Computed values

wurtzite AlSb (+0.5% biaxial strain in the (11-20) plane) was studied in GGA-PBEsol, where its V/N equals 29.5 Å³ per atom. In experiments on unstrained AlSb (F-43m), the volume is 28.86 Å³/atom (diffraction).
Within GGA-PBE, TaCo4Al [P-3m1] (no spin) is found to have a V/N of 12.2 Å³ per atom.
GeSe2 [Ibam] was studied in PBE+D3(BJ), where its V/N equals 28.1 Å³ per atom.
Within GGA-PBE, ScTaO4 [P-4m2] (at 4 GPa) is found to have a V/N of 10.5 Å³ per atom.
WMoN2 [P-3m1] (at 8 GPa) was studied in AM05, where its V/N equals 9.6 Å³ per atom.
Within PET-OMat-S (machine-learned potential), AgAuClBr [P3m1] is found to have a V/N of 29.4 Å³ per atom.
V2PAsS6 [Cm] was studied in PBE+D3(BJ), where its V/N equals 19.3 Å³ per atom.
Within GFN1-xTB (tight binding), SnSi5Ge5C [Pm] (+2% uniaxial strain along [100]) is found to have a V/N of 21.4 Å³ per atom.
Within MACE-MPA-0 (machine-learned potential), fluorite CaF2 (-1% uniaxial strain along [001]) is found to have a V/N of 14.0 Å³ per atom. Experiment gives unstrained CaF2 (Fm-3m) a volume of 13.59 Å³/atom (diffraction).
Within GGA-PBEsol, V6FePt [Pm-3] is found to have a V/N of 12.8 Å³ per atom.
Within MACE-MPA-0 (machine-learned potential), ScYAl2O6 [Fm-3m] is found to have a V/N of 9.9 Å³ per atom.
Within GGA-PBEsol, Cu is found to have a V/N of 11.2 Å³ per atom. Experimentally, it has a volume of 11.81 Å³/atom (diffraction).
Within SCAN, hcp Co [P63/mmc] is found to have a V/N of 10.4 Å³ per atom. Experiment gives it a volume of 11.07 Å³/atom (diffraction).
Within GGA-PBEsol, RuSi2 [Fm-3m] is found to have a V/N of 14.9 Å³ per atom.
Within GGA-PBE, Sr2AgAuAs2 [P-6m2] is found to have a V/N of 25.5 Å³ per atom.
Within MACE-MPA-0 (machine-learned potential), Au3Ag2Sn [C2/m] is found to have a V/N of 19.2 Å³ per atom.
Mn2PBr [R3m] (at 1.5 GPa) was studied in rev-vdW-DF2, where its V/N equals 18.5 Å³ per atom.
Within GGA-PBE, GaY3N4 [P3m1] is found to have a V/N of 16.6 Å³ per atom.
Tl3B2Ta2NbO12 [Amm2] was studied in r²SCAN, where its V/N equals 13.5 Å³ per atom.
Zr2Ti3N5 [I4/mmm] (-0.75% biaxial strain in the (001) plane) was studied in GGA-PBEsol, where its V/N equals 10.3 Å³ per atom.
Within GGA-PBEsol, WGeSi [Cm] (-1.5% uniaxial strain along [010]) is found to have a V/N of 14.1 Å³ per atom.
AlSc4N5 [R-3m] was studied in GGA-PBE, where its V/N equals 10.9 Å³ per atom.
Within GGA-PBE, MgCdS2 [P3m1] (-0.5% uniaxial strain along [1-100]) is found to have a V/N of 24.5 Å³ per atom.
Within GGA-PBEsol, MgZn2O3 [P63mc] (+1.6% uniaxial strain along [1-100]) is found to have a V/N of 11.9 Å³ per atom.
Within PET-OMat-S (machine-learned potential), TiCrCSi [R3m] is found to have a V/N of 11.9 Å³ per atom.
Within EAM (force field), antifluorite Mg2Pb (at 6 GPa) is found to have a V/N of 26.5 Å³ per atom. When Mg2Pb (Fm-3m) at ambient pressure is measured, the volume is 26.38 Å³/atom (293 K, diffraction).
L12 TiZn3 [Pm-3m] was studied in GGA-PBEsol, where its V/N equals 14.4 Å³ per atom. Experimentally, it has a volume of 15.20 Å³/atom (diffraction).
Within PET-OMAD-S+D3(BJ) (machine-learned potential), rhombohedral LaOF is found to have a V/N of 16.0 Å³ per atom. In the lab, LaOF (R-3m) shows a volume of 15.96 Å³/atom (diffraction).
GeZr4O10 [I4/mmm] (at 4 GPa) was studied in rigid-ion Morse (force field), where its V/N equals 10.5 Å³ per atom.
Within PET-OMat-S (machine-learned potential), Co2AsSb [Cm] is found to have a V/N of 15.4 Å³ per atom.
Within GGA-PBEsol, AuCu2Ti [F-43m] is found to have a V/N of 14.0 Å³ per atom.
CdZn3SeTe3 [P3m1] (at 4.5 GPa) was studied in GGA-PBE, where its V/N equals 27.5 Å³ per atom.